First-principles data

1. orthorhombic O4Sr3Zn (201) in No. 65, top layer O, then Sr3ZnO2: r²SCAN filled surface states above valence top 0.48 eV, tensile surface stress averaged over directions 1.2 N/m
2. alpha-Al2O3 in R-3c, C on Al's site next to Y on Al's site: PBE0 (remark: the host may rearrange around C_Al–Y_Al(+3)) transition level above valence band (+3/+2) 0.57 eV
3. monoclinic Ag2F6La (010) in No. 12, top layer Ag2F6La, then Ag2F6La: r²SCAN surface energy 0.36 J/m²
4. skutterudite CeFe4P12, v(P): r2SCAN with HSE06 band edges transition level above valence band (+2/+1) 0.40 eV, transition level below conduction band (+2/+1) 0.75 eV
5. monoclinic HfO2 in P21/c, F on O's site next to In on Hf's site: r²SCAN lowest energy found relative to the nearest pair (charge 0, 4.87 Å apart) 0.36 eV, lowest energy found relative to the nearest pair (charge 0, 4.98 Å apart) 0.36 eV
6. monoclinic BaBi2LaS6 (001) in No. 14, top layer Bi (out of BiS), then S, S (out of BiS), Ba, S, LaS, S, Bi, S, S, Bi, S, LaS, S, Ba and BiS: r2SCAN+rVV10 tensile surface stress averaged over directions 0.7 N/m
7. tetragonal Ca2CuFeO3S in No. 129, neutral v(O), Wyck. 4f, frac. coords [0.75, 0.25, 0.29], O-rich regime: r²SCAN unrelaxed formation energy 4.98 eV, change of net moment 0.0 μB
8. monoclinic Cl2H6MgN2 in No. 12, v(H), 8j site at (0.19, 0.4, 0.86): r2SCAN+rVV10 with HSE06 band edges (remark: The perfect crystal gains by a distortion that a defect or a carrier set off in another calculation, so it is probably unstable at 0 K, and these numbers are for the undistorted form) unpaired electrons (charge +1) 0.00, unpaired electrons (charge 0) 1, unpaired electrons (charge -1) 0.00
9. tetragonal In5NdRh in No. 123, neutral v(In), 1c site (0.5, 0.5, 0), under In-rich conditions: r²SCAN unrelaxed formation energy 1.28 eV, change of net moment without 4f moments 0.0 μB
10. hexagonal MoS8W3 in No. 187, v(S), Wyckoff position 2h (1/3, 2/3, 0.44): r2SCAN+rVV10 with HSE06 band edges transition level above valence band (0/-1) 0.82 eV, transition level below conduction band (0/-1) 0.50 eV
11. Al4C2SeS in I-4, interstitial H: HSE06 transition level above valence band (+1/-1) 1.86 eV, transition level below conduction band (+1/-1) 0.43 eV
12. monoclinic AsGeP (001) in No. 4, top layer As, then P, from the bulk band edges: HSE06 electron affinity 4.17 eV
13. chalcopyrite AlCuS2: r²SCAN volume 18.4 Å³ per atom [measured: volume 18.57 Å³/atom (diffraction)]
14. triclinic MgO7S2 (010) in No. 2, top layer half a layer of Mg, then O, from the bulk band edges: r²SCAN electron affinity 2.49 eV
15. La2Mg4CoCu in Amm2, (001) surface, ending in La over La and 2 Mg: r²SCAN work function 2.72 eV
16. orthorhombic N2OZr6 (010) in No. 58, top layer 3 Zr, then ON2: r²SCAN work function 3.30 eV